At the HSE06 hybrid DFT level, neutral vanadium on the Sr site in Ni2 O8 Sr1 V2 (space group R-3) (52-site supercell) (remark: doubtful) shows a calculated widest gap near the Fermi level of 2.433 eV.
At the HSE06+D3(BJ) level, a neutral In vacancy in InSb3S6 (space group Cmc21) (40-atom cell) shows a calculated widest gap near the Fermi level of 1.351 eV and a calculated gap between filled and empty levels of 0.000 eV.
At the DFT (PBEsol) level, Ni2P2O7 (space group C2/m) (remark: not the ground state) shows a calculated widest gap near the Fermi level of 0.872 eV and a calculated gap between filled and empty levels of 0.872 eV.
At the GW (G0W0 from HSE06) level, cubic spinel CdIn2O4 shows a calculated widest gap near the Fermi level of 2.823 eV and a calculated gap between filled and empty levels of 2.823 eV.
According to r²SCANh, In1 N6 Sc3 Y2 (space group Pm) has a calculated widest gap near the Fermi level of 1.457 eV and a calculated gap between filled and empty levels of 1.457 eV.
According to HSE06+D3(BJ), a neutral Te-site vacancy (next to 1 S, 3 Sb and 2 Te) in In1 S2 Sb3 Te4 (space group P1) (30-site supercell) has a calculated widest gap near the Fermi level of 0.448 eV and a calculated gap between filled and empty levels of 0.000 eV.
According to HISS, In6P5As (space group P-4m2) has a calculated widest gap near the Fermi level of 1.667 eV and a calculated gap between filled and empty levels of 1.667 eV.
At the HSE06 hybrid DFT level, Y-site La in In2 N4 Sc1 Y1 (space group P2_1/m) (1 in every 4 substituted) shows a calculated widest gap near the Fermi level of 2.010 eV and a calculated gap between filled and empty levels of 2.010 eV.
At the r²SCAN+D3(BJ)-ATM level, a neutral Ra-site vacancy in N2 Ra1 Th1 (space group P6_3/mmc) (32-site supercell) (remark: doubtful: the moment doesn't fit the electron count, so bands are partly filled on this k-mesh) shows a calculated widest gap near the Fermi level of 0.880 eV and a calculated gap between filled and empty levels of 0.000 eV.
According to HSE06 hybrid DFT, a neutral P-on-As antisite (next to 2 Al and 2 Ga) in Ga2Al2P3As (space group P1) (32-atom cell) has a calculated widest gap near the Fermi level of 2.125 eV and a calculated gap between filled and empty levels of 2.125 eV.
At the HSE06 hybrid DFT level, Se-site Cl (site 2 of 2) in Pb8 S3 Se4 Te1 (space group P4/mmm) (1 in every 8 substituted) shows a calculated widest gap near the Fermi level of 0.282 eV and a calculated gap between filled and empty levels of 0.000 eV.
When undoped O8 V2 Zn3 (Cmce) is measured, the band gap is 2.96 eV (powder, UV-vis absorption edge with integrating sphere). According to HSE06 hybrid DFT, vanadium-site Re in O8 V2 Zn3 (space group Cmce) (1 in every 4 substituted) has a calculated widest gap near the Fermi level of 2.281 eV, a calculated gap between filled and empty levels of 1.874 eV, a net spin moment of the cell of 2 μB and a largest spin moment on one atom of 0.931 μB.
According to HSE06 hybrid DFT, a neutral Pb-site vacancy (site 3 of 3) in Cd1 Pb6 Te7 (space group I4/mmm) (28-site supercell) (remark: doubtful) has a calculated widest gap near the Fermi level of 0.826 eV, a net spin moment of the cell of 0.251 μB and a largest spin moment on one atom of 0.103 μB.
At the DD-RSH-CAM level, Sn-site Al in S4 Sn1 Ti1 (space group P222_1) (1 in every 4 substituted) (remark: doubtful) shows a calculated widest gap near the Fermi level of 1.692 eV.
At the HSE06 hybrid DFT level, the neutral Zn self-interstitial in Hg2 S4 Se1 Zn3 (space group I-4m2) (30-site supercell) shows a calculated widest gap near the Fermi level of 1.000 eV and a calculated gap between filled and empty levels of 1.000 eV.
According to HSE06 hybrid DFT, Al5 As1 P4 (space group Cm) has a calculated widest gap near the Fermi level of 2.163 eV and a calculated gap between filled and empty levels of 2.163 eV.
According to TASK, a neutral Cu interstitial in CdTiTeO6 (space group P312) (27-atom cell) has a calculated widest gap near the Fermi level of 0.414 eV and a calculated gap between filled and empty levels of 0.000 eV.
At the HSE03 level, Al5 In1 P6 (space group C222) shows a calculated widest gap near the Fermi level of 2.133 eV and a calculated gap between filled and empty levels of 2.133 eV.
At the vdW-DF level, In2Ga4N5As (space group P3) shows a calculated widest gap near the Fermi level of 0.878 eV and a calculated gap between filled and empty levels of 0.878 eV.
According to PBEsol+U, Mg6CdZnO8 (space group Cmmm) has a calculated widest gap near the Fermi level of 2.184 eV and a calculated gap between filled and empty levels of 2.184 eV.
According to BLYP, Fr2 H4 Mg1 (space group I4/mmm) has a calculated widest gap near the Fermi level of 2.973 eV and a calculated gap between filled and empty levels of 2.973 eV.
In the lab, Ge1 Mg2 O4 (spinel, Fd-3m) shows an optical gap of 5.1 eV (film, spectroscopic ellipsometry). According to MS-B86bl, Ge-site Au in Ge1 Mg2 O4 (space group Fd-3m) (1 in every 8 substituted) has a calculated widest gap near the Fermi level of 2.158 eV and a calculated gap between filled and empty levels of 0.955 eV.
At the HSE06 hybrid DFT level, F-site O (site 3 of 3) in Ag1 F5 Mg2 (space group Cmcm) (1 in every 30 substituted) shows a calculated widest gap near the Fermi level of 2.213 eV, a calculated gap between filled and empty levels of 1.713 eV, a net spin moment of the cell of 1 μB and a largest spin moment on one atom of 0.459 μB.
According to HSE06 hybrid DFT, Ge-site As (site 2 of 3) in C8 Ge3 Si3 (space group R3m) (8.33% As substitution) has a calculated widest gap near the Fermi level of 1.038 eV and a calculated gap between filled and empty levels of 0.000 eV.